Simulation summary

1. ordered Sr0.5Ca0.5NbO3 (Fm-3m), on the lattice of SrCaTi2O6: GGA-PBEsol density of states within about 0.2 eV of the Fermi level 0.200 states/eV per atom
2. ilmenite (TiFeO3), +2% uniaxial strain along [0001]: GGA-PBEsol density of states within about 0.2 eV of the Fermi level 0.407 states/eV per atom, spin polarisation near the Fermi level -100 %, largest spin moment on one atom 3.356 μB, energy relative to the unstrained cell 2.544 meV/atom, uniaxial stress, positive in tension 3.986 GPa [experimental value: unstrained TiFeO3 (R-3): ordered moment = 4 μB (for Fe, approximate, neutron diffraction)]
3. Si2VMo2N5 (R3m), +1.5% uniaxial strain along [0001], other dimensions held: GGA-PBEsol density of states within about 0.2 eV of the Fermi level 0.419 states/eV per atom, energy relative to the unstrained cell 3.761 meV/atom, uniaxial stress, positive in tension 9.067 GPa
4. ordered Ta1.5Nb1.5Pb (R32), +2.4% biaxial strain in the (0001) plane: r2SCAN+rVV10 density of states within about 0.2 eV of the Fermi level 0.865 states/eV per atom
5. B20 NiSi (P213), +1% uniaxial strain along [001]: GGA-PBE density of states within about 0.2 eV of the Fermi level 0.347 states/eV per atom, energy relative to the unstrained cell 0.289 meV/atom, uniaxial stress, positive in tension 0.848 GPa
6. AuCu3-type YSn3 (Pm-3m): WC (remark: doubtful) density of states within about 0.2 eV of the Fermi level 0.458 states/eV per atom, mean Fermi velocity 7.097 10⁵ m/s
7. PdMoTe4 (P2/m): r2SCAN+rVV10 density of states within about 0.2 eV of the Fermi level 0.692 states/eV per atom
8. SnTiSe4 (P-3m1): GGA-PBE density of states within about 0.2 eV of the Fermi level 0.155 states/eV per atom
9. HfSiP2Cl2 (Pm), at 0.5 GPa: LDA+SOC density of states within about 0.2 eV of the Fermi level 0.147 states/eV per atom
10. ordered W0.875Mo0.125 (P-4m2): TPSS density of states within about 0.2 eV of the Fermi level 0.334 states/eV per atom
11. TiMoVN3 (Imm2), at 9 GPa: GGA-PBEsol density of states within about 0.2 eV of the Fermi level 0.614 states/eV per atom
12. PdNi3GeSi3 (Pm): SCAN density of states within about 0.2 eV of the Fermi level 0.287 states/eV per atom
13. Pt3Se4Te2 (C2/m), at 1 GPa: GGA-PBE (remark: doubtful) density of states within about 0.2 eV of the Fermi level 0.307 states/eV per atom
14. MnFeCo3Pd3 (P4mm), on the lattice of MnFeCo3Ni3: AM05 density of states within about 0.2 eV of the Fermi level 1.196 states/eV per atom, spin polarisation near the Fermi level 26.56 %, largest spin moment on one atom 2.711 μB
15. MgCuO2 (P-6m2): GGA-PBEsol density of states within about 0.2 eV of the Fermi level 0.449 states/eV per atom, mean Fermi velocity 2.953 10⁵ m/s
16. SnSb2P2I2 (R3m): LAK density of states within about 0.2 eV of the Fermi level 0.565 states/eV per atom
17. copper aluminum oxide (P3m1): PBE+U+D3(BJ) (remark: doubtful) density of states within about 0.2 eV of the Fermi level 0.121 states/eV per atom
18. Fe5Co3Mn2 (P4/mmm): LDA density of states within about 0.2 eV of the Fermi level 1.182 states/eV per atom, spin polarisation near the Fermi level -8.95 %, largest spin moment on one atom 2.585 μB
19. fcc copper: r²SCAN density of states within about 0.2 eV of the Fermi level 0.284 states/eV per atom, mean Fermi velocity 11.51 10⁵ m/s
20. TiTaNbC3 (I4mm), +1% uniaxial strain along [110]: GGA-PBEsol density of states within about 0.2 eV of the Fermi level 0.334 states/eV per atom
21. AgIn2Sn2 (Fmm2), at 2 GPa: GGA-PBEsol density of states within about 0.2 eV of the Fermi level 0.450 states/eV per atom
22. NiFe (P-6m2), +4.5% shear strain between [1-100] and [0001]: TPSS density of states within about 0.2 eV of the Fermi level 0.840 states/eV per atom, mean Fermi velocity 3.374 10⁵ m/s, spin polarisation near the Fermi level -55.80 %, largest spin moment on one atom 2.458 μB [experimental value: unstrained NiFe (alloy, Fm-3m): ordered moment = 2.6 μB (for Fe, neutron diffuse scattering)]
23. CsCl-type LaZn (Pm-3m), -2% biaxial strain in the (111) plane: LDA density of states within about 0.2 eV of the Fermi level 0.934 states/eV per atom, mean Fermi velocity 4.821 10⁵ m/s, energy relative to the unstrained cell 7.544 meV/atom, mean in-plane stress, positive in tension -2.501 GPa
24. TiAl (P-6m2), -0.8% biaxial strain in the (11-20) plane: GGA-PBEsol density of states within about 0.2 eV of the Fermi level 1.289 states/eV per atom, mean Fermi velocity 2.910 10⁵ m/s, energy relative to the unstrained cell 0.623 meV/atom, mean in-plane stress, positive in tension -0.791 GPa